First-principles data

At the DFT-r2SCAN level, the Ta-Ni compound TaNi2 in I4/mmm, No. 139 (+2% [110] uniaxial strain, lateral dimensions fixed) shows an average DOS within approximately ±0.2 eV of the Fermi level of 0.394 states/eV per atom, an average band velocity magnitude at EF of 4.492 10⁵ m/s, a direction-averaged Drude plasma frequency of 4.254 eV and a ⟨ρλ⟩ (orientational average) of 13.54 10⁻¹⁶ Ω m². At the PET-OMAD-S (machine-learned potential) level, the Zr-W compound ZrW2 in Fd-3m, No. 227 shows a polycrystalline longitudinal sound velocity of 4.674 km/s, a transverse wave speed cT in a polycrystalline solid of 2.278 km/s and a Debye temperature from elastic constants of 289.9 K. At the DFT-PBEsol level, α-Ti in P63/mmc, No. 194 (under an applied pressure of 12 GPa) (remark: without LO-TO splitting) shows a highest-frequency Γ mode without LO–TO splitting of 246 cm-1. According to HSE06@PBE, antifluorite K2Se has a theoretical bandgap of 3.02 eV. According to DFT-PBEsol, WC-type TaN (uniaxial strain ε = +3% along [0001]) has a theoretical bandgap of 0.00 eV. In experiments on unstrained TaN (ε, hexagonal B35), the band gap is 0 eV (a metal, no gap). According to DFT-PBEsol, the W-Mo-Pt compound WMo2Pt in P4/mmm, No. 123 has a bulk modulus of 299 GPa. At the DFT-PBEsol level, Sr in Fm-3m, No. 225 shows a G_VRH of 6.45 GPa, a Hill Young's modulus EH of 16.53 GPa, a C11 of 15.81 GPa, a C12 of 10.96 GPa, a C44 of 12.12 GPa and a Poisson's ratio (Voigt–Reuss–Hill average) of 0.281. When it is measured, the shear modulus is 6.08 GPa (fcc, 298 K, annealed), the Young's modulus is 15.7 GPa (α (A1), 298 K), the C11 is 14.7 GPa (single crystal, 298 K), the C12 is 12.04 GPa (from measured phonon spectra), the C44 is 9.9 GPa (from measured phonon spectra) and the Poisson's ratio is 0.28 (fcc, polycrystal). At the rev-vdW-DF2 level, LiTlO2 in I41/amd shows an average volume per atom of 12.4 Å^3/atom. According to DFT-r2SCAN, AlB2-type LuB2 in P6/mmm, No. 191 has an average DOS within approximately ±0.2 eV of the Fermi level of 0.261 states/eV per atom and an average band velocity magnitude at EF of 7.241 10⁵ m/s. At the DFT-PBEsol level, HgH2 (mercury hydride) in P42/mnm, No. 136 shows an average volume per atom of 14.6 Å^3/atom. According to GLLB-SC, AlBN2 in Cm, No. 8 has a hole eff. mass (directional harmonic avg.) of 0.826 mₑ. At the WC level, Al2GaNP2 in P3m1, No. 156 (-2.25% biaxial strain parallel to (0001), zero out-of-plane strain) (remark: doubtful: the gap is so narrow that the bands may be crossed or inverted) shows a theoretical smallest direct gap of 0.024 eV. According to DFT-PBE, TaHf2C2N in P-3m1, No. 164 (remark: doubtful: it includes the strain energy of another functional's geometry) has a heat of formation of -1.16 eV per atom. According to DFT-PBEsol, the Ca-Zn compound CaZn5 in P6/mmm, No. 191 has a density ρ of 6.076 g/cm3, a mean nearest-neighbour (NN) spacing of 2.653 Å, a lattice parameter a of 5.288 Å, a lattice constant c of 4.142 Å and a Zn-site bond distance averaged over the first neighbor shell of 2.596 Å. In the lab, it shows a = 5.4, c = 4.22 Å (Zn5Ca type). At the rev-vdW-DF2 level, Si2GeSn in Pmm2, No. 25 (+0.75% (001) biaxial strain) shows a minimum optical phonon frequency ω_min at the Γ point (imaginary modes negative) of 75.42 cm-1. At the DFT-PBEsol level, AlBAs2 in P-4m2, No. 115 (remark: doubtful: the cell and its end members may not have kept one structure) shows a mixing energy relative to AlAs and BAs in the F-43m structure of 218.8 meV per atom.